First-principles data

| formula | symmetry | case | theory | remark | result | observed |
|---|---|---|---|---|---|---|
| Hg | - | film with its surfaces parallel to the (001) planes, approximately 8 Å thick, with In on the outermost Hg sites | DFT-PBE | - | average nearest-neighbor distance ⟨dNN⟩ 3.182 angstrom; thickness d from the bottommost to the topmost atom 5.143 angstrom; substituent–host nearest-neighbor distance in the film 3.182 angstrom | - |
| Ga2AsSb | P3m1 | (11-20) surface, 4.2 Å film | PBE+D3(BJ) | doubtful: it includes the strain energy of another functional's geometry | surface energy 0.55 J m-2 | - |
| iridium palladium silicide IrPdSi2 | Pmn2_1 | (1 0 0) slab, 5.2 Å slab | DFT-r2SCAN | - | density of states N(E) averaged over approximately EF ± 0.4 eV 0.348 states/eV per atom | - |
| ScTaPd2Sn2 intermetallic | R3m | (11-20) slab, 6.7 Å slab | MACE-MPA-0 (machine-learned potential) | - | surface energy 1.20 J m-2 | - |
| CsKTe3 | Cmc21 | (110) surface, 6.9 Å film | PBE+D3 | - | ionisation energy 4.29 eV | - |
| SrLi | Pm-3m | - | DFT-PBEsol | - | crystallographic density Dx 2.135 g/cc; average nearest-neighbor distance ⟨dNN⟩ 3.628 angstrom; avg. distance from Sr to its 8 NNs 3.628 angstrom; avg. distance from Li to its 8 NNs 3.628 angstrom | - |
| ordered SrSe0.5S0.5 | P4/nmm | neutral missing Sr atom (VSr) (next to 1 S and 5 Se), 32-atom host supercell, chemical potentials taken from the elemental phases | MACE-MPA-0 (machine-learned potential) | - | defect formation energy 5.48 eV | - |
| CsRbAg4I6 | Amm2 | Te substituting for I (site 4 of 4), 16.7% Te | DFT-PBEsol | - | net spin magnetisation per cell 1 μ_B; largest local magnetic moment (spin contribution) 0.336 μ_B | - |
| cobalt boride Co2B | - | film with its surfaces parallel to the (101) planes, approximately 8 Å thick, with P on the outermost B sites | DFT-PBEsol | - | magnetic moment per atom 0.58 Bohr magnetons per atom | - |
| (10-10)-oriented hexagonal Laves phase TaCr2 surface | - | 8.4 Å slab | DFT-r2SCAN | doubtful: it includes the strain energy of another functional's geometry | surface energy 3.44 J m-2 | - |
| YVO4 | I41/amd | - | DFT-PBEsol | - | ΔEf -3.06 eV/atom | - |
| tin oxide SnO2 | P4_2/nmc | - | DFT-PBE | - | unit cell dimension a 3.593 angstrom; c-axis lattice parameter 5.532 angstrom; crystallographic density Dx 7.009 g/cc; average nearest-neighbor distance ⟨dNN⟩ 2.045 angstrom; minimum atomic pair distance r_min 2.045 angstrom | SnO2 (tetragonal, P42/mnm): density 7 g/cm³ |
| (0001)-oriented α-Gd surface | - | 5.8 Å slab | DFT-PBE | - | magnetic moment per atom 7.67 Bohr magnetons per atom | - |
| Nb2GeSe | Imm2 | (100) surface, 5.2 Å film | DFT-PBE | - | surface energy 1.86 J m-2 | - |
| barium sodium sulfide BaNa2S2 | P-3m1 | (11-20) slab, 13.6 Å slab | DFT-r2SCAN | - | ionisation energy 4.55 eV | - |
| (1 0 0)-oriented ε-Ag3Sn surface | - | 7.2 Å slab | DFT (LDA) | - | density of states N(E) averaged over approximately EF ± 0.2 eV 0.281 states/eV per atom | - |
| (1 1 0)-oriented L10 AuCu surface | - | 4.0 Å slab | DFT-PBEsol | - | surface energy 1.39 J m-2 | - |
| (11-20)-oriented ordered Ge0.5Si0.5C surface | R3m | 9.5 Å slab | DFT (LDA) | - | workfunction 4.89 eV | - |
| (0 0 1)-oriented rock-salt LiI surface | - | 5.9 Å slab | HSE06@PBE | - | ionisation energy 6.70 eV | LiI (Fm-3m): ionisation energy 7.3 eV (photoemission threshold) |
| (0001)-oriented A-type Y2O3 surface | - | 11.6 Å slab | MS2 | doubtful: it includes the strain energy of another functional's geometry | surface energy 0.87 J m-2 | Y2O3 (cubic, Ia-3): mean surface energy 1.66 J/m² (surface enthalpy) |
| HgCdTe2 | P-4m2 | - | DFT-PBEsol | doubtful | arithmetic mean of the Voigt and Reuss shear moduli 10.98 GPa; polycrystalline Young's modulus (Hill) 30.28 GPa; elastic stiffness coefficient c11 59.46 GPa; elastic stiffness coefficient c12 28.61 GPa; elastic stiffness coefficient c13 37.15 GPa; elastic stiffness coefficient c33 50.62 GPa | - |
| NbCoCu intermetallic | Imma | - | MACE-MPA-0 (machine-learned potential) | - | ΔEf -0.02 eV/atom | - |
| SbNiO3 | R3 | F substituting for O (site 2 of 2), 1 in 24 | DFT-PBE | - | net spin magnetisation per cell 1 μ_B; largest local magnetic moment (spin contribution) 1.440 μ_B | - |
| TiNbRu4Al2 intermetallic | R-3m | Ge incorporated on the Al sublattice (GeAl), 1 in every 8 substituted | DFT-PBEsol | doubtful | density of states N(E) averaged over approximately EF ± 0.4 eV 0.375 states/eV per atom | - |
| (1 0 0)-oriented ordered Zr0.5Ti0.5O2 surface | Pmn2_1 | 5.8 Å slab | DFT-PBE | - | ionisation energy 7.65 eV | - |
| niobium molybdenum sulfide NbMo3S8 | Pmm2 | Fe incorporated on the Mo sublattice (FeMo) (site 1 of 3), 1 in every 6 substituted | PBE+D3(BJ) | - | unit cell dimension a 3.189 angstrom; b-axis lattice constant 11.79 angstrom; c-axis lattice parameter 5.524 angstrom; mean dopant–neighbour distance over the 6 closest atoms 2.309 angstrom; atomic volume change ΔΩ/Ω0 -1.159 % | - |
| GeBi2Te4 | R3m | - | DFT-HSE06 | doubtful: the step to a band edge, which was taken from another method's bands, may not hold here | calculated band gap Eg 0.49 eV | GeBi2Te4 (R-3m): band gap 0.2 eV |
| NbOI2 | P1 | neutral missing Nb atom (VNb), simulation box of 32 atoms | PBE+D3(BJ) | - | net spin magnetisation per cell 1 μ_B; largest local magnetic moment (spin contribution) 0.186 μ_B | - |
| nickel oxide NiO | R-3m | neutral O self-interstitial (O_i), simulation box of 28 atoms | DFT-PBEsol | - | maximum host-atom displacement 0.713 angstrom | - |
| indium gallium sulfide InGaS3 | R3c | - | DFT-PBEsol | - | ΔEf -0.57 eV/atom | - |
| δ′-Ti2N | I41/amd | (101) surface, 11.2 Å film | DFT-PBE | - | workfunction 2.83 eV | - |
| Hf4S7Se | P3m1 | As substituting for S (site 2 of 3), 1 in 21 | DFT-PBE | doubtful: it includes the strain energy of another functional's geometry | substitution energy E_sub 2.90 eV | - |